wurtzite AlN with Er on 33.3% of the cation sites, stress-free, one quasi-random Al32Er16N48 cell by HSE06 (remark: not checked against measurements) → a-axis lattice constant 3.340 angstrom, c-axis length 5.157 angstrom
orthorhombic Pca2_1 HfO2 with Y and Si on 12.5% and 6.25% of the cation sites and compensating V_O on 3.12% of the O sites, unstressed, disorder represented by a single Hf26Y4Si2O62 quasirandom cell by r2SCAN+rVV10 (remark: not checked against measurements; the polar phase is strongly distorted) → a-axis lattice constant 5.259 angstrom, lattice parameter b 5.058 angstrom, c-axis length 5.093 angstrom
rutile TiO2 with 1 Sn for Ti in 8 formula units, (110) film clamped to the lattice of IrO2, space group P1, the ideal rutile cell's axes a ≤ b by LDA (remark: not checked against measurements) → a-axis lattice constant 4.463 angstrom, b 4.463 angstrom, cell length c 3.140 angstrom, V_cell/Z 31.27 Å3, maximum absolute deviation of the lattice angles α, β, γ from 90° 0.6 degrees
P-doped wurtzite Al0.67Sc0.33N (2.08% anion substitution), unstressed, disorder represented by a single Al32Sc16PN47 quasirandom cell by r²SCAN (remark: not checked against measurements) → a-axis lattice constant 3.283 angstrom, c-axis length 5.020 angstrom
wurtzite Ga0.75Sc0.25N doped with 2.08% B on the cation sites, unstressed, disorder represented by a single Ga35Sc12BN48 quasirandom cell by LDA (remark: not checked against measurements) → a-axis lattice constant 3.228 angstrom, c-axis length 5.120 angstrom
magnesium- and silicon-codoped wurtzite AlN, with 8.33% and 8.33% of cation sites occupied, respectively, unstressed, disorder represented by a single Al40Mg4Si4N48 quasirandom cell by HSE06 (remark: not checked against measurements) → a-axis lattice constant 3.110 angstrom, c-axis length 4.979 angstrom
wurtzite AlN with Zr on 6.25% of the cation sites and compensating vacancies on 2.08% of the cation sites, (0001) film at -2% biaxial strain, one quasi-random Al44Zr3N48 cell by r²SCAN (remark: not checked against measurements) → a-axis lattice constant 3.089 angstrom, c-axis length 5.033 angstrom
polar orthorhombic (Pca21) HfO2 with Y on 6.25% of the cation sites and Nb on 6.25% of the cation sites, stress-free, one quasi-random Hf28Y2Nb2O64 cell by HSE06 (remark: not checked against measurements) → a-axis lattice constant 5.254 angstrom, lattice parameter b 5.044 angstrom, c-axis length 5.072 angstrom
sodium- and aluminum-codoped wurtzite ZnO, with 4.17% and 4.17% of cation sites occupied, respectively, unstressed, disorder represented by a single Zn44Na2Al2O48 quasirandom cell by LDA (remark: not checked against measurements) → a-axis lattice constant 3.192 angstrom, c-axis length 5.154 angstrom
lithium- and boron-codoped wurtzite ZnO, with 4.17% and 4.17% of cation sites occupied, respectively, unstressed, disorder represented by a single Zn44Li2B2O48 quasirandom cell by PBEsol (remark: not checked against measurements) → a-axis lattice constant 3.192 angstrom, c-axis length 5.158 angstrom
beta-zirconium monosilicide (Cmcm), unit cell chosen so that c < a < b by r²SCAN → cell parameter a 3.769 angstrom, b 9.945 angstrom, unit cell dimension c 3.760 angstrom; vs experimental value: a = 3.752, b = 9.9, c = 3.749 Å (powder, Debye-Scherrer X-ray diffraction, on the paper's own axes)
wurtzite GaN with Mg on 25% of the cation sites and W on 8.33% of the cation sites, stress-free, one quasi-random Ga32Mg12W4N48 cell by LDA (remark: not checked against measurements) → a-axis lattice constant 3.226 angstrom, c-axis length 5.177 angstrom
rock-salt lanthanum monosulfide (Fm-3m) by r²SCAN (remark: without dispersion, so weakly bound layers or chains may lie too far apart) → cell parameter a 5.890 angstrom; vs experimental value: a = 5.854 Å
layered hexagonal (held flat) AlN with compensating vacancies on 4.17% of the cation sites and compensating vacancies on 4.17% of the N sites, stress-free, Al46N46 cell by PBEsol → a-axis lattice constant 3.309 angstrom, c-axis length 4.149 angstrom
lithium- and scandium-codoped wurtzite ZnO, with 8.33% and 8.33% of cation sites occupied, respectively, unstressed, disorder represented by a single Zn40Li4Sc4O48 quasirandom cell by r2SCAN+rVV10 (remark: not checked against measurements) → a-axis lattice constant 3.254 angstrom, c-axis length 5.130 angstrom
Zn/Zr co-substituted AlN in the layered hexagonal phase, kept flat, with cation-site fractions of 8.33% and 8.33%, respectively, unstressed, disorder represented by a single Al40Zn4Zr4N48 quasirandom cell by PBEsol (remark: not checked against measurements) → a-axis lattice constant 3.347 angstrom, c-axis length 4.265 angstrom